With DFT (r2SCAN), we obtain for the (110) surface plane of AgCuAl3 [I4mm] (7.9 Å thick film) a nearest-neighbor distance averaged over all atoms of 2.637 Å, a film thickness measured between the outermost atomic centers of 6.094 Å and a minimum interatomic distance of 2.485 Å.

Calculations on a substitutional Ta impurity at the Zr site (Ta_Zr) in Zr2TiIr2In3 [Amm2] (site fraction 1/6) with optB88-vdW (remark: doubtful: it includes the strain energy of another functional's geometry) yield a substitution energy of 1.26 eV.

Calculations on ordered Ga0.5Al0.5Sb [Pmn21] with DFT (PBEsol) yield an effective mass of electrons of 0.14 m_0.

With hybrid DFT (HSE06), we obtain for RbLaS2 [R-3m] a calculated width of the largest electronic gap close to EF of 3.514 eV and a calculated E_gap (HOMO-LUMO) of 3.514 eV. Experimentally, RbLaS2 (R-3m) has an optical gap of 3.84 eV (at room temperature, from photoluminescence excitation spectra, on an Eu-doped single crystal).

With hybrid DFT (HSE06), we obtain for fluorite-type platinum dialuminide (remark: doubtful: it includes the strain energy of another functional's geometry) an E_form of -1.00 eV per atom. Experiment gives it a formation enthalpy of -252 kJ/mol (quoted from the de Boer and Pretorius compilations).

With vdW-DF2, we obtain for V15Ru [Pm-3m] an electronic DOS in a window of about ±0.4 eV centered on the Fermi energy of 1.490 states/eV per atom.

With DFT (r2SCAN), we obtain for the (100) surface plane of CaPt2GeSi [P4/nmm] (12.7 Å thick film) a surface energy σ of 0.91 J/m^2.

With PET-MAD-S 1.6 (machine-learned potential), we obtain for the (110) surface plane of Mg3Sc4Al [P4/mmm] (9.9 Å thick film) a surface energy σ of 1.20 J/m^2.

With DFT (PBEsol), we obtain for Ca4Pt3 [R-3m] an atomic volume of 23.1 Å3/atom.

With DFT (PBEsol), we obtain for a substitutional Sn impurity at the Ga site (Sn_Ga) (site 2 of 3) in La2Rh3CuGa4 [P-4m2] (site fraction 1/16) a substitution energy of 0.19 eV.

With DFT (r2SCAN), we obtain for a neutral Ru-on-W antisite in Ta3NbW2Ru2 [Pmm2] (32-atom cell) an average nearest-neighbor outward relaxation at the defect site of 0.002 Å and a maximum displacement of a host atom from its unrelaxed position of 0.026 Å.

Calculations on ZrTaNbN [P4/nmm] with DFT (PBEsol) yield an atomic volume of 15.0 Å3/atom.

With hybrid DFT (HSE06), we obtain for a neutral Mg-on-Pd antisite (Mg_Pd) in MgPd2Au5 [Pbam] (pure-element reservoirs, 32-atom supercell) (remark: doubtful: it includes the strain energy of another functional's geometry) an energy of formation of -0.54 eV.

Calculations on ordered Ca0.5Sr0.5Cd [R3m] with r2SCAN+SOC (remark: doubtful) yield an electronic DOS in a window of about ±0.4 eV centered on the Fermi energy of 0.755 states/eV per atom.

Calculations on a substitutional W impurity at the Ta site (W_Ta) (10-fold site) in Ta3S2 [I4/mmm] (site fraction 1/15) with r2SCAN+D3(BJ) yield an electronic DOS in a window of about ±0.4 eV centered on the Fermi energy of 0.456 states/eV per atom.

With DFT (r2SCAN), we obtain for Ni substituting for Fe (site 4 of 4) in NbMo3Fe8 [P3m1] (1 in 24) an electronic DOS in a window of about ±0.4 eV centered on the Fermi energy of 0.806 states/eV per atom, a degree of spin polarisation around EF of -1.35 %, a net spin magnetic moment per cell of 61.69 Bohr magnetons and a max. atomic spin moment ms of 2.795 Bohr magnetons.

Calculations on the (11-20) surface of RbScGeCl6 [P312] (6.7 Å film) with hybrid DFT (HSE06) yield an E_vac − E_VBM of 7.71 eV.

With hybrid DFT (HSE06), we obtain for a substitutional Sb impurity at the Ge site (Sb_Ge) in Ta2V2GeSi [P4mm] (site fraction 1/4) (remark: doubtful: it includes the strain energy of another functional's geometry) a substitution energy of 1.71 eV.

Calculations on a substitutional Tl impurity at the In site (Tl_In) (3-fold site) in indium(I) sulfide (In2S) [R-3m] (site fraction 1/16) with optB88-vdW (remark: doubtful: it includes the strain energy of another functional's geometry) yield a substitution energy of 0.02 eV.

Calculations on a substitutional Sn impurity at the Zr site (Sn_Zr) in a sheet of ordered Hf0.6Zr0.4Se2 (site fraction 1/4) with DFT (r2SCAN) yield an E_vac − E_VBM of 6.03 eV.

With DFT (PBEsol), we obtain for Sr2Pd3InGe4 [C222] an electronic DOS in a window of about ±0.4 eV centered on the Fermi energy of 0.423 states/eV per atom.

Calculations on the (11-20) surface plane of aluminum diboride (AlB2) [P6/mmm] (9.0 Å thick film) with vdW-DF3-opt2 yield a surface energy σ of 2.28 J/m^2.

With DFT (PBEsol), we obtain for PdPt11Te6 [P1] (far pair) an electronic DOS in a window of about ±0.4 eV centered on the Fermi energy of 0.466 states/eV per atom.

With r2SCAN+D3(BJ), we obtain for the (010) surface plane of TaV5C6 [C2/m] (4.4 Å thick film) a surface energy σ of 3.82 J/m^2.

Calculations on the (100) surface plane of NbSiSb [P4/nmm] (3.6 Å thick film) with r2SCAN+SOC yield an electron work function of 4.39 eV.

Calculations on a neutral Bi-on-As antisite (Bi_As) (5-fold site) in Ba2Ag4BiAs3 [P-4m2] (30-atom supercell) with hybrid DFT (HSE06) yield an electronic DOS in a window of about ±0.4 eV centered on the Fermi energy of 0.234 states/eV per atom.

Calculations on Zn12Sb5As3O24 [P1] with DFT (PBEsol) yield an atomic volume of 15.9 Å3/atom.

Calculations on the (100) surface of KHI2 [I4/mcm] (3.9 Å film) with HSE12s yield a calculated E_gap of 4.96 eV.

With HISS, we obtain for Ti2PtNiGe2 [P-4m2] a calculated width of the largest electronic gap close to EF of 0.584 eV and a calculated E_gap (HOMO-LUMO) of 0.584 eV.

With TM, we obtain for Mg4Ru2AlIn [C2/m] (remark: doubtful: it includes the strain energy of another functional's geometry) an E_form of -0.06 eV per atom.

With AM05, we obtain for a neutral In vacancy (V_In) (site 2 of 5) in In5Al3P7As [R3m] (64-atom supercell) (remark: doubtful) a net spin magnetic moment per cell of 1.051 Bohr magnetons.

With SevenNet-l3i5 (machine-learned potential), we obtain for MnVSb2O8 [Cmmm] a bulk modulus of 165 GPa.